Simulation summary

NiMnS2 (Pmc2_1, No. 26)
functional: r2SCAN+rVV10
computed band gap Eg: 0.00 eV

DyIr2B (P6_222, No. 180)
functional: DFT (PBE)
remark: 4f moments left out
magnetization M: 0.00 μ_B/atom

CsNaPbTe2 (I-4m2, No. 119)
functional: HSE06 hybrid DFT
computed minimum direct energy gap: 1.46 eV

Mg2MnAl2N5 (C2, No. 5)
functional: r2SCAN+rVV10
maximum local magnetic moment: 1.62 Bohr magnetons
magnetization: 0.21 T
energy of the lowest non-ferromagnetic order relative to the ferromagnetic state: 1 meV per magnetic atom

LaOBr (lanthanum oxybromide) (P4/nmm, No. 129)
functional: HSE06 hybrid DFT
computed minimum direct energy gap: 5.29 eV
expt.: optical gap = 5.35 eV (powder, diffuse reflectance edge)

Na2CoSiO4 (I-4)
functional: r2SCAN+U
maximum local magnetic moment: 2.50 Bohr magnetons
magnetization: 0.00 T
energy of the lowest non-ferromagnetic order relative to the ferromagnetic state: -1 meV per magnetic atom
expt.: Na2CoSiO4 (phase not stated): ordered moment = 2.7 μB (for Co, 1.2 K)

BaBe4O5 (C2, No. 5)
functional: r2SCANh
magnetization M: 0.00 μ_B/atom

Ra2MgUO6 (Fm-3m, No. 225)
functional: r2SCAN meta-GGA
magnetization M: 0.00 μ_B/atom

TlZn2InF6 (Fm-3m, No. 225)
functional: PBE0
computed minimum direct energy gap: 4.58 eV
density: 6.55 g/cc
decomposition energy ΔEd (compound minus competing phases): 52 meV per atom

Na2ZrO3 (sodium zirconate) (C2/m, No. 12)
functional: r2SCAN meta-GGA
ΔHf: -2.81 eV atom⁻¹
expt.: Na2ZrO3 (C2/c): formation enthalpy = -1686 kJ/mol (powder, 298.15 K, hydrofluoric-acid solution calorimetry)

SrThI6 (P-31c, No. 163)
functional: r2SCAN+rVV10
density: 4.91 g/cc
decomposition energy ΔEd (compound minus competing phases): 40 meV per atom
atomisation energy per atom: 3.69 eV atom⁻¹

Yb2O3 (R-3c)
functional: the Hubbard-I limit (on PBEsol, with multiplets scaled to measurement)
ΔCT (occupied bands → 4f states): 4.2 eV
lanthanide valence in the Hubbard-I approximation: 3

PtAuIn4 (P4/mmm, No. 123)
functional: r2SCAN meta-GGA
magnetization M: 0.00 μ_B/atom

IrO2F2 (P2_1/c, No. 14)
functional: r2SCAN meta-GGA
current spin polarization along the optimal direction: 0.0 %
maximal altermagnetic spin-splitting energy: 0.00 eV
avg. altermagnetic splitting ΔE_avg: 0.000 eV
energy by which the lowest altermagnetic ordering is favored over its best non-AM competitor: -1.9 meV per magnetic atom

As4Se2S2 (C2/c)
functional: r2SCAN+rVV10
density: 4.15 g/cc
decomposition energy ΔEd (compound minus competing phases): 7 meV per atom
atomisation energy per atom: 3.11 eV atom⁻¹

Rb2HgSnTe4 (I-42m)
functional: HSEsol
mean atomic volume: 35.5 A^3/atom
expt.: volume = 35.31 Å³/atom (100 K, diffraction)

LiF (lithium fluoride) (P6_3/mmc, No. 194)
functional: r2SCAN meta-GGA
density: 2.31 g/cc
decomposition energy ΔEd (compound minus competing phases): 25 meV per atom
atomisation energy per atom: 4.37 eV atom⁻¹
expt.: LiF (Fm-3m): density = 2.6 g/cm³ (single crystal, 293 K); LiF (NaCl structure, Fm-3m): cohesive energy = 4.39 eV per atom

Ag2PbO2 (C2/c)
functional: r2SCAN+rVV10
density: 8.85 g/cc
decomposition energy ΔEd (compound minus competing phases): 1 meV per atom
atomisation energy per atom: 3.67 eV atom⁻¹

RbBS3 (P2_1/c, No. 14)
functional: DFT (PBE)
magnetization M: 0.00 μ_B/atom

MnHfN2 (P2/c, No. 13)
functional: r2SCAN meta-GGA
density: 9.46 g/cc
decomposition energy ΔEd (compound minus competing phases): 45 meV per atom
atomisation energy per atom: 6.08 eV atom⁻¹

Li5Ru6Rh4Si5 (I4/mmm, No. 139)
functional: r2SCAN meta-GGA
mean atomic volume: 11.9 A^3/atom

NaAsSeS (Cc, No. 9)
functional: HSE06 hybrid DFT
computed band gap Eg: 1.99 eV

BaMn3O4 (I-42m, No. 121)
functional: r2SCAN meta-GGA
ΔHf: -2.07 eV atom⁻¹

LiBF4 (lithium tetrafluoroborate) (I4_1/a, No. 88)
functional: DD-RSH-CAM
computed band gap Eg: 16.47 eV